Computed values

[HSE06] monoclinic Cs3PaPu2Se6 (No. 12): theoretical electronic band gap = 0.38 eV
[HSE06] monoclinic AgCu2O2(SO4)2 (No. 12): theoretical electronic band gap = 1.09 eV
[HSE06] cubic K2NaMgF6 (No. 225): theoretical electronic band gap = 0.45 eV
[G0W0@HSE06] orthorhombic Cs3Cu2I5 (No. 62), on the r2SCAN+rVV10 structure: theoretical electronic band gap = 4.95 eV; vs observed: optical gap = 4.25 eV (as the lowest-energy peak, at 10 K, by photoluminescence excitation spectroscopy, on a single crystal)